With DFT-r2SCAN, we obtain for tetragonal SnGaMn2 [P4/mmm, tetragonal] a volume of 16.6 Å³ per atom.
Experiment gives ThC (Fm-3m) a volume of 24.46 Å³/atom (diffraction). With DFT-r2SCAN, we obtain for monoclinic ThC (thorium monocarbide) [C2/m, monoclinic] a volume of 19.8 Å³ per atom.
With DFT-r2SCAN, we obtain for triclinic Ni13Co2 [P-1, triclinic] a volume of 10.5 Å³ per atom.
Calculations on Mn3CoNi2 [R32] with DFT-r2SCAN yield a volume of 12.2 Å³ per atom.
With LAK, we obtain for monoclinic AlZnSiP3 [Cm, monoclinic] a volume of 20.0 Å³ per atom.
Calculations on triclinic TiLaSbS6 [P-1, triclinic] with r2SCAN+rVV10 yield a volume of 22.5 Å³ per atom.
Calculations on rhombohedral Sc3LuO6 [R-3, rhombohedral] with DFT-r2SCAN yield a volume of 12.5 Å³ per atom.
With DFT-r2SCAN, we obtain for orthorhombic Cu3BaSbO5 [P2221, orthorhombic] a volume of 14.7 Å³ per atom.
As measured, PbPo (Fm-3m) has a volume of 35.77 Å³/atom (diffraction). Calculations on rock salt lead polonide with r2SCAN+rVV10 yield a volume of 36.2 Å³ per atom.
Calculations on tetragonal Rh2Fe [I4/mmm, tetragonal] with DFT-r2SCAN yield a volume of 13.3 Å³ per atom.
With DFT-r2SCAN, we obtain for trigonal Fe7Nb2Ti3 [P-3m1, trigonal] a volume of 13.8 Å³ per atom.
Calculations on tetragonal AlFe4Ta2Si [P4/mmm, tetragonal] with DFT-r2SCAN yield a volume of 12.6 Å³ per atom.
With r2SCAN+rVV10, we obtain for trigonal Zn3Mn2Sb4 [P-3m1, trigonal] a volume of 21.6 Å³ per atom.
With DFT-r2SCAN, we obtain for LiBe4In4Al5Si6N20 [Pc] a volume of 10.2 Å³ per atom.
With r2SCAN+rVV10, we obtain for triclinic LaGeNbSe5 [P1, triclinic] a volume of 25.7 Å³ per atom.
Calculations on VMoC [Pmn21] with DFT-r2SCAN yield a volume of 11.6 Å³ per atom.
With DFT-r2SCAN, we obtain for δ-Al3Ni2 a volume of 13.5 Å³ per atom.
Calculations on Co2TeBr2 [I-4m2] with r2SCAN+rVV10 yield a volume of 27.1 Å³ per atom.
With DFT-r2SCAN, we obtain for SnSi6 [P-1] a volume of 21.9 Å³ per atom.
Calculations on orthorhombic Tm2Sr3Si5 [Immm, orthorhombic] with DFT-r2SCAN yield a volume of 25.7 Å³ per atom.
Calculations on Co5Al2Te3 [P-3m1] with r2SCAN+rVV10 yield a volume of 20.9 Å³ per atom.
Calculations on Ag2CrSi [F-43m] with DFT-r2SCAN yield a volume of 16.0 Å³ per atom.
With DFT-r2SCAN, we obtain for Li12AgTi5Si6O29 [P4mm] a volume of 10.4 Å³ per atom.
Calculations on Sc2GaTiO5 [Cm] with r2SCAN+U yield a volume of 13.7 Å³ per atom.
With r2SCAN+rVV10, we obtain for orthorhombic HfTeSe4 [Cmc21, orthorhombic] a volume of 27.7 Å³ per atom.
With r2SCAN+rVV10, we obtain for triclinic In2BiO5 [P1, triclinic] a volume of 13.5 Å³ per atom.
Calculations on Mg3Sb2As4 [R-3m] with r2SCAN+rVV10 yield a volume of 25.2 Å³ per atom.
Calculations on tetragonal CoMn3P [P4mm, tetragonal] with DFT-r2SCAN yield a volume of 17.3 Å³ per atom.
Calculations on rhombohedral InScS2 [R-3m, rhombohedral] with optB86b-vdW yield a volume of 22.2 Å³ per atom.
With DFT-r2SCAN, we obtain for Sc2IrO5 [P-1] a volume of 11.8 Å³ per atom.
With r2SCAN+rVV10, we obtain for monoclinic SnSc2Se5 [C2/m, monoclinic] a volume of 25.1 Å³ per atom.
Calculations on triclinic Cu4BaN2 [P-1, triclinic] with DFT-r2SCAN yield a volume of 14.7 Å³ per atom.